Simulation summary

When antiperovskite La3InO in Pm-3m is calculated with PBEsol, the Poisson's ratio νH in the Hill approximation is 0.268, the isotropic aggregate VP is 4.192 km s⁻¹, the transverse wave speed cT in a polycrystalline solid is 2.362 km s⁻¹ and the Debye temperature (elastic) is 267.0 K.
We ran r2SCAN on NbN in Fm-3m and found that its Poisson's ratio νH in the Hill approximation is 0.312, its isotropic aggregate VP is 7.853 km s⁻¹, its transverse wave speed cT in a polycrystalline solid is 4.101 km s⁻¹ and its Debye temperature (elastic) is 619.4 K. As measured, NbN (Fm-3m) has a Poisson's ratio of 0.26 (sound velocity) and a Debye temperature of 363 K (calorimetric, heat capacity). As measured, NbN (hexagonal epsilon-NbN, P63/mmc) has a longitudinal speed of sound of 8.77 km/s (ceramic, 300 K, ultrasonic interferometry) and a transverse speed of sound of 4.91 km/s (ceramic, 300 K, ultrasonic interferometry).
When NaCl-type KI is calculated with PBEsol, the Poisson's ratio νH in the Hill approximation is 0.285, the isotropic aggregate VP is 2.527 km s⁻¹, the transverse wave speed cT in a polycrystalline solid is 1.386 km s⁻¹ and the Debye temperature (elastic) is 131.3 K. Measurements on it find a Poisson's ratio of 0.265 (298.15 K), a longitudinal speed of sound of 2.57 km/s (298 K), a transverse speed of sound of 1.387 km/s (rock salt, single crystal, 298 K, Hill average of single-crystal constants, ultrasonic pulse) and a Debye temperature of 131 K (single crystal).
We ran rev-vdW-DF2 on L12 LuAl3 in Pm-3m and found that its Poisson's ratio νH in the Hill approximation is 0.184, its isotropic aggregate VP is 5.340 km s⁻¹, its transverse wave speed cT in a polycrystalline solid is 3.324 km s⁻¹ and its Debye temperature (elastic) is 415.0 K.
When AuCu3-type ScIn3 is calculated with LDA, the Poisson's ratio νH in the Hill approximation is 0.315, the isotropic aggregate VP is 3.923 km s⁻¹, the transverse wave speed cT in a polycrystalline solid is 2.039 km s⁻¹ and the Debye temperature (elastic) is 245.1 K.
When CsCuCl3 in Pm-3m is calculated with PBE+D3, the Poisson's ratio νH in the Hill approximation is 0.288, the isotropic aggregate VP is 3.917 km s⁻¹, the transverse wave speed cT in a polycrystalline solid is 2.137 km s⁻¹ and the Debye temperature (elastic) is 244.1 K. As measured, CsCuCl3 (hexagonal perovskite, high-temperature phase, P63/mmc) has a transverse speed of sound of 440 m/s, or 0.44 km/s (434 K, soft c44 mode, long-wavelength limit, just above Jahn-Teller transition, approximate, inelastic neutron scattering).
We ran PBEsol on half-Heusler VNiAs (remark: doubtful) and found that its Poisson's ratio νH in the Hill approximation is 0.378 and its isotropic aggregate VP is 5.443 km s⁻¹.
When Li2O in Fm-3m is calculated with PBE, the Poisson's ratio νH in the Hill approximation is 0.172, the isotropic aggregate VP is 9.126 km s⁻¹, the transverse wave speed cT in a polycrystalline solid is 5.746 km s⁻¹ and the Debye temperature (elastic) is 922.2 K.
When Ti3InN4 in Pm-3m is calculated with PBEsol, the Poisson's ratio νH in the Hill approximation is 0.268, the isotropic aggregate VP is 8.365 km s⁻¹, the transverse wave speed cT in a polycrystalline solid is 4.707 km s⁻¹ and the Debye temperature (elastic) is 718.9 K.
We ran PBE on YB6 in Pm-3m and found that its Poisson's ratio νH in the Hill approximation is 0.300, its isotropic aggregate VP is 8.615 km s⁻¹, its transverse wave speed cT in a polycrystalline solid is 4.603 km s⁻¹ and its Debye temperature (elastic) is 714.7 K. As measured, it has a Debye temperature of 922 K.
When Cu2O in Pn-3m is calculated with PBEsol, the Poisson's ratio νH in the Hill approximation is 0.478 and the isotropic aggregate VP is 4.683 km s⁻¹. In the lab, it shows a Poisson's ratio of 0.453 (Cu2O type, 293 K, Hill average from single-crystal elastic constants, ultrasonic pulse) and a longitudinal speed of sound of 4.5 km/s (single crystal).
We ran GFN1-xTB (tight binding) on rock-salt AgCl and found that its Poisson's ratio νH in the Hill approximation is 0.433, its isotropic aggregate VP is 3.701 km s⁻¹, its transverse wave speed cT in a polycrystalline solid is 1.273 km s⁻¹ and its Debye temperature (elastic) is 154.4 K. In the lab, AgCl (Fm-3m) shows a Poisson's ratio of 0.414 (isotropic average of measured elastic constants), a longitudinal speed of sound of 3.132 km/s (rock salt, 293 K, Hill average of single-crystal constants, ultrasonic pulse), a transverse speed of sound of 1.206 km/s (rock salt, 300 K, Hill average of single-crystal constants, ultrasonic pulse) and a Debye temperature of 183 K.
We ran PBEsol on MgCu2-type CaAl2 and found that its Poisson's ratio νH in the Hill approximation is 0.197, its isotropic aggregate VP is 6.924 km s⁻¹, its transverse wave speed cT in a polycrystalline solid is 4.253 km s⁻¹ and its Debye temperature (elastic) is 507.1 K.
When diamond (C) is calculated with r2SCAN, the Poisson's ratio νH in the Hill approximation is 0.070, the Vickers hardness (empirical model) is 82.84 GPa, the isotropic aggregate VP is 18.34 km s⁻¹, the transverse wave speed cT in a polycrystalline solid is 12.47 km s⁻¹ and the Debye temperature (elastic) is 2272 K. Experiment gives it a Poisson's ratio of 0.07 (diamond, 298 K), a Vickers hardness of 100 GPa (diamond, microhardness), a longitudinal speed of sound of 18000 m/s (diamond), a transverse speed of sound of 12.3 km/s (diamond, derived from measured elastic constants) and a Debye temperature of 2230 K (diamond, low-temperature value).
We ran RPBE on cubic SrZrO3 and found that its Poisson's ratio νH in the Hill approximation is 0.245, its isotropic aggregate VP is 7.165 km s⁻¹, its transverse wave speed cT in a polycrystalline solid is 4.166 km s⁻¹ and its Debye temperature (elastic) is 559.1 K. Experimentally, SrZrO3 (Pnma) has a Poisson's ratio of 0.25.
When half-Heusler LiZnN is calculated with LDA, the Poisson's ratio νH in the Hill approximation is 0.208, the isotropic aggregate VP is 7.280 km s⁻¹, the transverse wave speed cT in a polycrystalline solid is 4.420 km s⁻¹ and the Debye temperature (elastic) is 694.2 K.